Within RPBE, pyrite-type silicon diphosphide is found to have an electronic density of states near the Fermi level (within about 0.4 eV) of 0.125 states/eV per atom. Within r2SCAN, iridium (Ir) is found to have an electron-phonon coupling parameter of 0.429 and an average distance an electron travels between collisions at 300 K of 8.527 nm. When it is measured, the electron–phonon coupling constant is 0.34 (by McMillan's formula, inverted McMillan formula from Tc and the Debye temperature). Within PBEsol, Ga2Ca [R-3m, #166] is found to have a volume of 24 A^3/atom. Within MS2, hcp hafnium metal [P6_3/mmc, #194] (pressure: 4.5 GPa) is found to have an electronic density of states near the Fermi level (within about 0.2 eV) of 0.723 states/eV per atom and a mean magnitude of the group velocity on the Fermi surface of 3.849 10⁵ m/s. Within GLLB-SC, Mg2CaAs2 [P-3m1, #164] is found to have a computed minimum direct band gap of 3.052 eV. SnCu3 [Pm-3m, #221] was studied in PET-OMAD-S (machine-learned potential), where its bulk elastic modulus equals 113 GPa. When SnCu3 (Pmmn) is measured, the bulk modulus is 113.8 GPa (ultrasonic pulse-echo). Within r2SCAN, Sn2Ir3S2 [R-3m, #166] is found to have a c33 of 225.3 GPa, a c44 of 62.46 GPa, a Voigt-Reuss-Hill Poisson ratio ν_VRH of 0.283, a longitudinal sound velocity vl (polycrystalline) of 4.373 km/s, a shear sound speed (polycrystalline) of 2.406 km/s and a Debye temperature derived from elastic moduli of 304.1 K. zinc-blende BP [F-43m] (-2.4% biaxial strain in the (001) plane) was studied in PBEsol (remark: without LO-TO splitting), where its highest-frequency Γ mode without LO–TO splitting equals 842 cm-1. In experiments on unstrained BP (zinc blende, F-43m), the highest zone-centre phonon is 794 cm⁻¹ (300 K, Raman scattering). Within PET-OMat-S (machine-learned potential), Ag2PtIr [P4/mmm, #123] (remark: without LO-TO splitting) is found to have a highest-frequency Γ mode without LO–TO splitting of 174 cm-1. Within PET-OMAD-S (machine-learned potential), SiGeO4 [I41md] is found to have a G_VRH of 158.7 GPa, a Hill Young's modulus EH of 393.6 GPa, a maximum zone-centre phonon frequency ω_max of the modelled cell of 869.4 cm-1, an energy of mixing ΔE_mix (reference states: GeO2 and SiO2, both in space group P42/mnm) of 24.58 meV/atom, a Voigt-Reuss-Hill Poisson ratio ν_VRH of 0.240 and a longitudinal sound velocity vl (polycrystalline) of 9.373 km/s. T2-MgAl2C2 [P-3m1] (at 2 GPa) was studied in PBEsol, where its average electron effective mass equals 0.35 m_e. Al3Rh [Pm-3m, #221] was studied in PBEsol, where its electronic density of states near the Fermi level (within about 0.2 eV) equals 0.309 states/eV per atom, its mean magnitude of the group velocity on the Fermi surface equals 6.261 10⁵ m/s, its G_VRH equals 52.19 GPa, its Hill Young's modulus EH equals 140.1 GPa, its c11 equals 216.4 GPa and its c12 equals 112.8 GPa. Within LDA+SOC, B19 IrMo is found to have a computed energy gap of 0.0 eV. In experiments on it, the band gap is 0 eV (a metal, no gap). Sr5CaN2Bi2 [I4/mmm, #139] was studied in PBE0 (remark: doubtful: it includes the strain energy of another functional's geometry), where its energy of mixing ΔE_mix (reference states: Ca3NBi and Sr3NBi, both in space group Pm-3m) equals 7.929 meV/atom. Within PET-OMAD-S (machine-learned potential), Sr3BaO4 [Pm-3m, #221] is found to have a shear sound speed (polycrystalline) of 3.058 km/s and a Debye temperature derived from elastic moduli of 386.1 K. Within PBE, Ti3NbN4 [P4/mmm, #123] is found to have an electronic density of states near the Fermi level (within about 0.2 eV) of 0.410 states/eV per atom. MoB2 [P63/mmc] was studied in PET-OMAD-S (machine-learned potential), where its G_VRH equals 200.4 GPa, its Hill Young's modulus EH equals 482.6 GPa, its c11 equals 480.4 GPa, its c12 equals 161.9 GPa, its c13 equals 104.5 GPa and its c33 equals 777.3 GPa. Experimentally, MoB2 (phase not stated) has a Young's modulus of 569 GPa. Pb3Se2Te [P-3m1, #164] was studied in r2SCAN, where its volume equals 31 A^3/atom. CoTiAs [F-43m, #216] (at the lattice parameters of TiCoSb) was studied in B3LYP, where its computed minimum direct band gap equals 2.818 eV and its maximum local spin moment equals 0.000 Bohr magnetons. Within PBEsol, L12 Pt3Sn [Pm-3m] is found to have a bulk elastic modulus of 231 GPa. Within PBEsol, caesium hexafluoroantimonate (CsSbF6) [R-3, #148] (at the lattice parameters of CsBrF6) is found to have an avg. NN distance rNN of 2.059 Å and an average of the 6 shortest interatomic distances from the Sb site of 1.910 Å. Within r2SCAN+rVV10, lithium metagallate (LiGaO2) [I4_1/amd, #141] (remark: doubtful: it includes the strain energy of another functional's geometry) is found to have a heat of formation of -2.3 eV/atom. hcp titanium (pressure: 9 GPa) was studied in GFN1-xTB (tight binding), where its lowest optical-branch frequency at the BZ center (negative for an imaginary mode) equals 156.5 cm-1. Within PBEsol, α-trilithium antimonide is found to have a calculated density of 3.071 g/cc, an avg. NN distance rNN of 2.681 Å, a cell length a of 4.644 Å, a c lattice constant of 8.256 Å and a mean separation ⟨d⟩ between lithium and its 9 closest neighbors of 2.927 Å. In experiments on it, the density is 2.96 g/cm³ (hexagonal, calculated density) and a = 4.71, c = 8.326 Å (hexagonal Na3As (D0_18) type, high-temperature modification).